GaGe6Sb (I-42m) | r2SCAN | volume per atom: 24.4 Å³ per atom
NaC₆ (Pmmm) | r2SCAN | volume per atom: 10.7 Å³ per atom
Li₂PdSi (R3̄m) | r2SCAN | volume per atom: 13.2 Å³ per atom
Cs₂PbSi (I4̄2d) | r2SCAN | volume per atom: 43.2 Å³ per atom
SrMgSn₂O₆ (R3) | r2SCAN | volume per atom: 12.7 Å³ per atom
HoNi2RuB2 (Cmmm) | PBEsol | volume per atom: 11.3 Å³ per atom
Sc₄SiPS₂ (I4/mmm) | PBEsol | volume per atom: 18.0 Å³ per atom
α-gallium oxyhydroxide, nonmagnetic calculation | r2SCAN+U | volume per atom: 8.2 Å³ per atom [lab value: GaO(OH) (Pnma): volume = 8.21 Å³/atom (303 K, diffraction)]
BaB₂C₁₆ (C2/m) | r2SCAN | volume per atom: 13.5 Å³ per atom
TiNb₅InSb (Pmm2) | r2SCAN | volume per atom: 18.5 Å³ per atom
Bi₂GeO₅ (Cmc2₁) | r2SCAN | volume per atom: 14.6 Å³ per atom [lab value: volume = 14.46 Å³/atom (diffraction)]
Ca₂SiO₃(CN₂) (P6̄2m) | PBE0 | volume per atom: 14.0 Å³ per atom
MoZn₂Ga (P4/mmm) | r2SCAN | volume per atom: 14.3 Å³ per atom
YInS₂ (R3̄m) | r2SCAN+rVV10 | volume per atom: 25.3 Å³ per atom
CaAg₂S₂ (P3̄m1) | r2SCAN | volume per atom: 20.7 Å³ per atom
PaBeCSb (P4/nmm) | r2SCAN | volume per atom: 18.7 Å³ per atom
Sr5Cu2O8 (P4/mnc) | r2SCANh | volume per atom: 17.1 Å³ per atom
BaTaO3 (Pm-3m) | PBEsol | volume per atom: 13.5 Å³ per atom
YScSi₂O₄N₂ (P1̄) | r2SCAN | volume per atom: 12.4 Å³ per atom
GdRuZnB6 (Pbam) | r2SCAN | volume per atom: 9.8 Å³ per atom
MnPtO₄ (I4₁md) | r2SCAN | volume per atom: 10.1 Å³ per atom
SnGeSi2 (I-42d) | r2SCAN | volume per atom: 24.1 Å³ per atom
Os₈Al₄Ge₃Si₆ (Cc) | r2SCAN | volume per atom: 14.3 Å³ per atom
cubic boron arsenide (F4̄3m) | r2SCAN | volume per atom: 13.7 Å³ per atom [lab value: volume = 13.63 Å³/atom (diffraction)]